{"compound": "KSrHgP", "space_group": "F-43m, cubic", "method": "WC", "mean electron effective mass [m_e]": 0.19}
{"compound": "ordered WNbGe1.5Si2.5", "space_group": "P4mm, tetragonal", "method": "HSEsol", "density of states within about 0.4 eV of the Fermi level [states/eV per atom]": 0.204}
{"compound": "ordered In0.2Ga0.8P0.2As0.8", "space_group": "R3m, rhombohedral", "system": "(0001)-plane biaxial strain: +1.5%, cell clamped out of plane", "method": "DFT-HSE06", "mean distance to the nearest neighbour [Å]": 2.466, "shortest distance from P to its first shell of neighbours [Å]": 2.382, "longest distance from P to its first shell of neighbours [Å]": 2.477}
{"compound": "Mg3In2O6", "space_group": "R3m, rhombohedral", "method": "DFT-PBEsol", "static dielectric constant": 11.5}
{"compound": "NbV2SiC4", "space_group": "P3m1, trigonal", "method": "DFT-r2SCAN", "lowest optical phonon at the zone centre (negative if imaginary) [cm⁻¹]": 90.79}
{"compound": "Cd2HgBe2Se5", "space_group": "R3m", "method": "DFT-HSE06", "computed band gap [eV]": 1.40}
{"compound": "ordered Ta0.5Nb0.5MoC", "space_group": "P3m1, trigonal", "method": "LDA+SOC", "remark": "doubtful: it includes the strain energy of another functional's geometry", "formation energy [eV/atom]": -0.38}
{"compound": "SrPt4O8", "space_group": "R-3m", "system": "on the lattice of SrNi4O8", "method": "DFT-r2SCAN", "remark": "without LO-TO splitting", "highest zone-center phonon frequency [cm-1]": 607}
{"compound": "Ta4AlSi", "space_group": "I422, tetragonal", "method": "DFT-HSE06", "elastic constant C33 [GPa]": 375.1, "elastic constant C44 [GPa]": 173.8, "Poisson's ratio (Hill average)": 0.255, "longitudinal speed of sound in a polycrystal [km/s]": 5.377, "transverse speed of sound in a polycrystal [km/s]": 3.082, "elastic Debye temperature [K]": 400.4}
{"compound": "ScCuSe2", "space_group": "Pnma", "method": "PET-OMat-S (machine-learned potential)", "lowest optical phonon at the zone centre (negative if imaginary) [cm⁻¹]": 42.71, "mean lattice thermal conductivity at 300 K [W/(m K)]": 1.210, "mean lattice thermal conductivity at 300 K with a single isotope of each element [W/(m K)]": 1.213}
{"compound": "CuIn3Sb2Te2", "space_group": "P-4m2, tetragonal", "system": "-3% strain along [100], no Poisson relaxation", "method": "DFT-r2SCAN", "mean distance to the nearest neighbour [Å]": 2.710, "shortest distance from Cu to its first shell of neighbours [Å]": 2.577, "longest distance from Cu to its first shell of neighbours [Å]": 2.598}
{"compound": "Na3InP2", "space_group": "Ibam, orthorhombic", "system": "-3% biaxial strain parallel to (001)", "method": "WC", "computed band gap [eV]": 0.84, "observed": "unstrained Na3InP2 (P21/c): band gap 1.37 eV (powder, UV-Vis reflectance)"}
{"compound": "BaSrBiSbO6", "space_group": "R3", "method": "LC-ωPBE", "volume [Å³/atom]": 15.0}
{"compound": "AsSI", "space_group": "P21/m", "method": "r²SCAN+D3(BJ)", "volume [Å³/atom]": 29.5}
{"compound": "BaMgSiSn2", "space_group": "I-4m2", "system": "on the lattice of BaMgGaSn2", "method": "DFT-HSE06", "remark": "without LO-TO splitting", "highest zone-center phonon frequency [cm-1]": 229}
{"compound": "theta-Al2O3", "system": "uniaxial [100] strain of +2.4%", "method": "DD-PBE0", "computed band gap [eV]": 7.92, "observed": "unstrained Al2O3 (θ, C2/m): band gap 7.4 eV"}
{"compound": "CoSn", "space_group": "P21/m, monoclinic", "system": "with the lattice vectors of AuSn", "method": "DFT-PBEsol", "density of states within about 0.2 eV of the Fermi level [states/eV per atom]": 1.081, "mean Fermi velocity [10⁵ m/s]": 2.822, "spin polarisation near the Fermi level [%]": -55.38, "largest spin moment on one atom [μB]": 1.546}
{"compound": "Lu2PbI2", "space_group": "R-3m", "method": "r²SCAN+D3(BJ)", "remark": "without LO-TO splitting", "highest zone-center phonon frequency [cm-1]": 142}
{"compound": "Pd7Pb", "space_group": "I4/mmm", "method": "MS-B86bl", "formation energy [eV/atom]": -0.13}
{"compound": "FeMn4", "space_group": "I4/m, tetragonal", "system": "with the lattice vectors of FeNi4", "method": "DFT-HSE06", "largest spin moment on one atom [μB]": 3.654}
{"compound": "FrYSe2", "space_group": "R-3m, rhombohedral", "system": "uniaxial [11-20] strain of -0.8%", "method": "ωB97X", "computed band gap [eV]": 7.04}
{"compound": "TiPt5P", "space_group": "P4/mmm", "system": "on the lattice of ScPt5P", "method": "DFT-r2SCAN", "resistivity from phonons at 300 K (in the basal plane) [μΩ cm]": 64.56, "resistivity from phonons at 300 K (along c) [μΩ cm]": 112.4, "electron-phonon coupling constant λ": 0.476, "electrons' mean free path at 300 K [nm]": 3.030}
{"compound": "Mg2ZnN2", "space_group": "I4/mmm, tetragonal", "system": "4 GPa", "method": "DFT-r2SCAN", "volume [Å³/atom]": 11.5}
{"compound": "GaBP2", "space_group": "P-4m2, tetragonal", "system": "+1% strain along [001], no Poisson relaxation", "method": "DFT-HSE06", "computed smallest direct gap [eV]": 1.559}
{"compound": "NbCu", "space_group": "P4/mmm", "method": "AM05", "lowest optical phonon at the zone centre (negative if imaginary) [cm⁻¹]": 183.0}
{"compound": "MgCdPd3Si", "space_group": "R3m, rhombohedral", "system": "uniaxial [1-100] strain of +0.8%", "method": "r²SCAN+rVV10", "computed band gap [eV]": 0.00}
{"compound": "Ga2SiS", "space_group": "I-42d, tetragonal", "system": "+2% strain along [100], no Poisson relaxation", "method": "DFT-PBEsol", "remark": "doubtful", "mean electronic relative permittivity": 12.22, "long-wavelength refractive index (mean over directions)": 3.496}
{"compound": "RbCd4P2As", "space_group": "R-3m, rhombohedral", "method": "r²SCAN+rVV10", "computed smallest direct gap [eV]": 0.255}
{"compound": "ordered In0.25Ga0.75P0.25As0.75", "space_group": "R3m, rhombohedral", "method": "DFT-r2SCAN", "volume [Å³/atom]": 23.5}
{"compound": "Hf2TiSe3Te3", "space_group": "P3m1", "system": "at 0.5 GPa", "method": "r²SCAN+D3(BJ)", "volume [Å³/atom]": 26.4}
{"compound": "Hf2Ta3WC6", "space_group": "P-3m1", "method": "DFT-r2SCAN", "density of states within about 0.4 eV of the Fermi level [states/eV per atom]": 0.291}
{"compound": "TaMoCuPt", "space_group": "Pmmm, orthorhombic", "method": "DFT (LDA)", "density of states within about 0.2 eV of the Fermi level [states/eV per atom]": 0.924, "mean Fermi velocity [10⁵ m/s]": 3.865}